Calculated properties

LuTbTe₂ (space group R3̄m, #166) was studied in DFT (PBEsol), where its magnetic moment equals 1.39 μB/atom.

Within TPSS, L10 NiFe (space group P4/mmm, #123) (+1% strain applied along the [100] axis) is found to have a magnetic moment of 1.61 μB/atom. In experiments on unstrained NiFe (alloy, Fm-3m), the saturation moment per atom is 1.64 μB (magnetic induction).

Within DFT (PBE), TiNbO4 (space group Pca21) (-1.2% biaxial strain in the (100) plane) is found to have a magnetic moment of 0.12 μB/atom.

CrTiCN (space group P4/mmm, #123) (-3% strain applied along the [100] axis) was studied in PW91 (remark: not the ground state), where its magnetic moment equals 0.50 μB/atom.

Within PBE+U, Cs₃Mn₂NiF₉ (space group R3̄m, #166) is found to have a magnetic moment of 0.13 μB/atom.

Within mBJ, VAl₃O₆ (space group R3, #146) is found to have a magnetic moment of 0.20 μB/atom.

Within DFT (PBE), L10 MnPd (space group P4/mmm, #123) (shear strain of +1.8% between the [100] and [001] directions) is found to have a magnetic moment of 0.00 μB/atom.

Within optB88-vdW, La2NiAlO6 (space group C2/m) is found to have a magnetic moment of 0.10 μB/atom.

NbMoV₂O₈ (space group Pmmm, #47) was studied in DFT (PBEsol), where its magnetic moment equals 0.31 μB/atom.

Within PBE+U, σ-nickel pyrophosphate (-1% biaxial strain parallel to (001)) (remark: not the ground state) is found to have a magnetic moment of 0.36 μB/atom.

RuCo (space group Pm-3m) was studied in vdW-DF, where its magnetic moment equals 0.78 μB/atom.

Ba₂MnIr₄Ge₄ (space group Cmcm, #63) was studied in DFT (PBE), where its magnetic moment equals 0.00 μB/atom.

Within DFT (PBEsol), PdNi₂ (space group P3̄m1, #164) (remark: doubtful: the run may have ended in a false, metastable or unconverged electronic or spin state) is found to have a magnetic moment of 0.00 μB/atom.

Within r2SCAN meta-GGA, Ba₃NiO₄F (space group I4/mcm, #140) is found to have a magnetic moment of 0.00 μB/atom.

Within TPSS, lithium manganese(III) oxide (LiMnO₂) (space group P2/c, #13) is found to have a magnetic moment of 0.00 μB/atom.

Fe₃Pd₄Pt (space group I4/mmm, #139) (keeping the Fe₃Co₄Pt lattice) was studied in DFT-LDA, where its magnetic moment equals 1.02 μB/atom.

Within rev-vdW-DF2, WReS4 (space group P-6m2) (at 4.5 GPa) is found to have a magnetic moment of 0.00 μB/atom.

Within r2SCAN meta-GGA, Bi₄MnGa₇O₁₈ (space group P2, #3) is found to have a magnetic moment of 0.13 μB/atom.

Within DFT (PBEsol), CuZr (space group Pm-3m) (+1.5% biaxial strain in the (111) plane) is found to have a magnetic moment of 0.00 μB/atom.

VPt₂Se₆ (space group C2/m, #12) (-3% biaxial strain parallel to (001)) was studied in PBE+rVV10L, where its magnetic moment equals 0.14 μB/atom.

Rb₄CuPBr₃ (space group P6̄m2, #187) was studied in DFT (PBEsol), where its magnetic moment equals 0.02 μB/atom.

Within PW91, PdNi3 (space group Cmmm) (-0.5% uniaxial strain along [001]) is found to have a magnetic moment of 0.59 μB/atom. In experiments on unstrained Ni0.75Pd0.25 (alloy, Fm-3m), the saturation moment per atom is 0.59 μB.

Within PBE0, MnO2 (space group P42nm) (+0.5% uniaxial strain along [110]) is found to have a magnetic moment of 0.00 μB/atom.

MgNi3V4O12 (space group C2/m) was studied in PBE+U, where its magnetic moment equals 0.10 μB/atom.

Within r2SCAN meta-GGA, ζ-dimanganese nitride is found to have a magnetic moment of 1.65 μB/atom.

Within LDA (VWN), V₃S₄Se₂ (space group P3̄m1, #164) (remark: doubtful) is found to have a magnetic moment of 0.00 μB/atom.

Within PBEsol+U, neodymium monosulfide (NdS) (space group Fm3̄m, #225) (+1.2% strain applied along the [001] axis) is found to have a magnetic moment of 1.62 μB/atom.

Within DFT (PBEsol), Cu4Mn4PAs3 (space group Amm2) (+1% biaxial strain in the (001) plane) (remark: not the ground state; doubtful) is found to have a magnetic moment of 0.97 μB/atom.

Within HSE06 hybrid DFT, CuSO4 (space group F-43m) is found to have a magnetic moment of 0.17 μB/atom.

Within DFT-LDA, SrFeO₂ (space group P4/mmm, #123) (spins antiparallel between neighbouring (001) planes) is found to have a magnetic moment of 0.00 μB/atom.

Within DFT (PBEsol), Rb2ZnCoCl6 (space group P-3m1) is found to have a magnetic moment of 0.30 μB/atom.

Within PBE+U, CdMnTe₂ (space group Pm, #6) is found to have a magnetic moment of 0.00 μB/atom.